Calculated properties

r²SCAN+rVV10 run on ilmenite-type lithium niobate, (0001) slab, 4.7 Å thin film finished: ionization energy = 6.91 eV
PET-OMat-S (machine-learned potential) run on 2H-WSSe in P6_3mc, V_Se× center, 24-atom cell, μ_i = μ_i(pure element) (remark: doubtful: it includes the strain energy of another functional's geometry) finished: defect formation energy = 2.73 eV
HSE06@PBE run on ordered BeCd0.5Zn0.5Te1.5Se0.5 in Cm finished: calculated band gap = 2.44 eV
DFT (PBEsol) run on alpha-sodium molybdate finished: volume = 13.4 Å³/atom; vs experiment: volume = 13.50 Å³/atom (298 K, diffraction)
HSE06@PBE run on cubic cesium zirconium iodide, (111) slab, 13.3 Å thin film finished: calculated smallest direct gap = 3.101 eV
DFT (PBE) run on graphite (carbon) in P6_3/mmc, two-dimensional structure, N = 3 layers finished: work function = 4.30 eV; vs experiment: C (graphene, P63/mmc): work function = 4.5 eV (monolayer, UPS)
DFT (PBEsol) run on CrFeAs in P4/nmm, (001) slab, 11.7 Å thin film (remark: doubtful) finished: surface energy = 1.18 J/m2
r²SCAN+D3(BJ) run on Cd3Br4Cl2 in P-1 finished: energy of formation = -1.28 eV/atom
DFT (PBEsol) run on ThPd in Pnma, (001) slab, 8.7 Å thin film finished: calculated band gap = 0.00 eV
DFT (PBEsol) run on iron (Fe) in Fm-3m, (001) slab, 15.4 Å thin film (remark: doubtful) finished: surface energy = 3.81 J/m2; vs experiment: Fe (phase not stated): mean surface energy = 1.95 J/m² (solid-vapor surface)
DFT (PBE) run on Be3La2As4 in P-6m2 finished: energy of formation = -0.58 eV/atom
LAK run on ordered Sn0.125Ge0.625Si0.25 in P3m1, V_Sn× center, 32-atom cell, μ_i = μ_i(pure element) (remark: doubtful: it includes the strain energy of another functional's geometry) finished: defect formation energy = 2.21 eV
WC run on ScBiSb2Te6, Pb substituting for Sb (site 1 of 2) in a sheet, 1 in 4 (remark: doubtful) finished: net spin moment of the cell = 0.000 μB, largest spin moment on one atom = 0.000 μB
RPBE run on Sr, (10-10) film, about 7 Å thick, with Ca for the outermost Sr finished: work function = 2.52 eV
DFT (PBEsol) run on La4HfZr2O12 in R-3 finished: density = 7.190 g/cm³, mean distance to the nearest neighbour = 2.133 Å, lattice constant a = 5.797 Å, lattice constant c = 26.39 Å, mean distance from Zr to its 6 nearest neighbours = 2.103 Å, mean distance from Hf to its 6 nearest neighbours = 2.077 Å
DFT (PBEsol) run on zirconium carbosulfide MAX phase in P6_3/mmc finished: density of states within about 0.4 eV of the Fermi level = 0.228 states/eV per atom
SevenNet-l3i5 (machine-learned potential) run on In6P2Sb3As in Pmm2 finished: bulk modulus = 44 GPa
LDA (VWN) run on AsP in R3m (remark: doubtful: it includes the strain energy of another functional's geometry) finished: energy of mixing from As and P in the R-3m structure = 50.32 meV/atom
DFT (PBEsol) run on AlCu in P63/mmc, Pd substituting for Cu, 1 in 18 finished: lattice constant a = 2.757 Å, lattice constant c = 8.084 Å, mean distance from the doped site to its 12 nearest neighbours = 2.692 Å, change in volume per atom = 0.443 %
PBE+D3(BJ) run on AgCuI2 in P21/m, sheet, 2 layers finished: calculated smallest direct gap = 1.465 eV
rigid-ion Morse (force field) run on alpha-quartz germanium dioxide, (0001) slab, 9.6 Å thin film finished: surface energy = 1.22 J/m2
PET-OMat-S (machine-learned potential) run on Y4As2S3 in P-6m2 finished: volume = 25.8 Å³/atom
SevenNet-0 (machine-learned potential) run on scheelite-type zirconium silicate, (001) slab, 5.3 Å thin film finished: surface energy = 0.79 J/m2
DFT (PBEsol) run on monoclinic ZrO2 in P21/c, neutral Li interstitial, 24-atom cell, Zr-rich finished: defect formation energy = 0.77 eV